C15 Laves phase TaV2, under uniaxial strain of +0.75% in the [001] direction by PET-MAD-S 1.6 (machine-learned potential) -> cell volume per atom 15 Å³ per atom; vs lab value: unstrained TaV2 (Fd-3m): volume 15.29 Å³/atom (diffraction)